Calculated properties

compound, space group, case, theory, remark, theoretical bandgap energy [eV], lab value
CdHgZnS3, P3m1, -2.4% biaxial strain in the (0001) plane, GW (G0W0@PBE), -, 1.0, -
cubic ZnO, "F-43m, no. 216", -0.8% [111] uniaxial strain, HSE06@PBE, -, 2.3, "unstrained ZnO (zinc blende, F-43m): band gap 3.27 eV"
InSbSe2Te, R3m, -, vdW-DF-cx, -, 0.3, -
trigonal ordered Ge₀.₂₅Si₀.₇₅C, "P3m1, no. 156", -1.5% [0001] uniaxial strain, HSE06@PBE, -, 2.9, -
BiSbTe₃, -, "sheet, in-plane εxx = εyy = +3.2%", PBEsol+D3(BJ), -, 0.5, -
ordered Sn₀.₅Ge₀.₅S₀.₅Se₁.₅, -, sheet, GGA-PBEsol, -, 0.2, -
orthorhombic TaMo, "Cmmm, no. 65", -, PBEsol+SOC, -, 0.0, -
NaOH, R3m, +2.25% shear strain between [0001] and [11-20], HSEsol, -, 5.1, -
trigonal In₅GaSe₅S, "P3m1, no. 156", -1.5% [1-100] uniaxial strain, HSE06@PBE, -, 0.9, -
rhombohedral SrSnS₃, "R3m, no. 160", 6 GPa, GLLB-SC, -, 1.0, -
monoclinic ordered Sn₀.₂₅Ge₀.₇₅Te, "C2/m, no. 12", -1.2% [100] uniaxial strain, GGA-PBEsol, doubtful: the gap is so narrow that the bands may be crossed or inverted, 0.1, -
orthorhombic CaPbPBr, "Pmm2, no. 25", -, HSE, -, 0.5, -
cubic SrPb₃, "Pm-3m, no. 221", -2% equibiaxial strain in (001), GGA-PBEsol, -, 0.0, "unstrained SrPb3 (Pm-3m): band gap 0 eV (a metal, no gap)"
cubic Cd₂Bi₂O₇, "Fd-3m, no. 227", -, PBE+D3, -, 0.0, -
MnCoPtNi9, P4mm, -, GGA-PBE, -, 0.0, -
tetragonal HgIn₂Te₄, "I-4, no. 82", -, r²SCAN, -, 1.0, band gap 0.86 eV
tetragonal ordered In₀.₂₅Ga₀.₂₅Al₀.₅N, "P-42m, no. 111", -0.8% [001] uniaxial strain, DFT-LDA, -, 2.0, -
cubic PtSe, "Fm-3m, no. 225", -, WC, -, 0.0, -
monoclinic Mg₂CdSn₅O₈, "Pm, no. 6", -, HSEsol, -, 0.7, -
Si3GeO8, C2/m, -, PBE0@PBE, -, 6.8, -
trigonal Al₂Te₃, "P-3m1, no. 164", -, DFT-LDA, -, 0.0, Al2Te3 (phase not stated): band gap 2.4 eV
orthorhombic HfWO₅, "Pmc2₁, no. 26", keeping the TiWO₅ lattice, HSEsol, -, 4.2, -
monoclinic YScN₂, "Cm, no. 8", -, LAK, -, 0.6, -
tetragonal Ca₄SbBiO, "I4mm, no. 107", -, HSE06@PBE, -, 1.8, -